DFT results

r2SCAN run on monoclinic InGaScAlO₆ (Cm, No. 8) (remark: doubtful) finished: reciprocal of the direction-averaged inverse hole effective mass = 2.995 mₑ
EAM (force field) run on orthorhombic Fe₂Co₂PtNi (Amm2, No. 38), +2% biaxial strain in the (001) plane finished: mean atomic volume = 12 A^3/atom
SCAN run on monoclinic ZrTi₃Si₄ (Pm, No. 6), +3% biaxial strain in the (100) plane finished: density of states N(E) averaged over approximately EF ± 0.4 eV = 0.376 states/eV per atom
LDA run on trigonal Hf₃S₄Se₂ (P3̄m1, No. 164) finished: mean atomic volume = 21 A^3/atom
PBEsol run on orthorhombic tantalum pentoxide (Pmm2, No. 25), -1.2% uniaxial strain along [010] finished: maximum first-shell O–neighbour separation r_max = 2.133 angstrom, average transverse strain = 0.254 %
PBEsol run on hexagonal EuAlGe (P6̄m2, No. 187) finished: magnetic moment = 2.3 Bohr magnetons per atom
Tersoff (force field) run on Ge3Si (P-3m1), +1.6% uniaxial strain along [0001] finished: lowest zone-centre optic mode frequency (negative when imaginary) = 79.33 1/cm
EAM (force field) run on fluorite-type copper dialuminide finished: mean atomic volume = 17 A^3/atom; vs experiment: CuAl2 (I4/mcm): volume = 14.96 Å³/atom (diffraction)
LDA run on rock-salt AgCl (Fm-3m), +3% uniaxial strain along [001], other dimensions held finished: E_strained − E_unstrained = 4.647 meV/atom, axial stress under uniaxial loading (tensile positive) = 2.379 GPa
GLLB-SC run on cubic lithium oxide (Fm3̄m, No. 225), at 3 GPa finished: reciprocal of the direction-averaged inverse hole effective mass = 1.663 mₑ
GW (G0W0@PBE) run on half-Heusler LiMgP (F-43m) finished: calculated electronic band gap = 2.3 eV; vs experiment: band gap = 2.3 eV (cubic MgAgAs type (C1b, half-Heusler), powder, 300 K, UV-Vis diffuse reflectance)
MACE-MPA-0 (machine-learned potential) run on orthorhombic Ta₃W₅ (Pmmm, No. 47) finished: VRH shear modulus G = 114.6 GPa, Hill-averaged Young's modulus = 307.4 GPa, Poisson's ratio (Hill) = 0.341, longitudinal sound velocity vl (polycrystalline) = 5.118 km/s, aggregate shear-wave velocity VS = 2.515 km/s, Debye temperature derived from elastic moduli = 328.7 K
PBE+D3(BJ) run on CuZn2GaS4 (I-42m), +1% uniaxial strain along [001] finished: average electron effective mass = 0.16 mₑ
rev-vdW-DF2 run on hexagonal hafnium trichloride (P6₃/mcm, No. 193) (remark: doubtful: the k-mesh, or the interpolation on it, may be too coarse) finished: total DOS at the Fermi energy = 0.206 states/eV per atom
PBEsol run on face-centered cubic yttrium finished: unit-cell edge length a = 4.972 angstrom, density ρ = 4.806 g/cm³, mean NN distance = 3.515 angstrom; vs experiment: Y (hcp, P63/mmc): density = 4.5 g/cm³ (293 K)
PBEsol run on orthorhombic CrGaF₅ (Immm, No. 71), +4.5% biaxial strain in the (010) plane, other dimensions held finished: magnetic moment = 0.6 Bohr magnetons per atom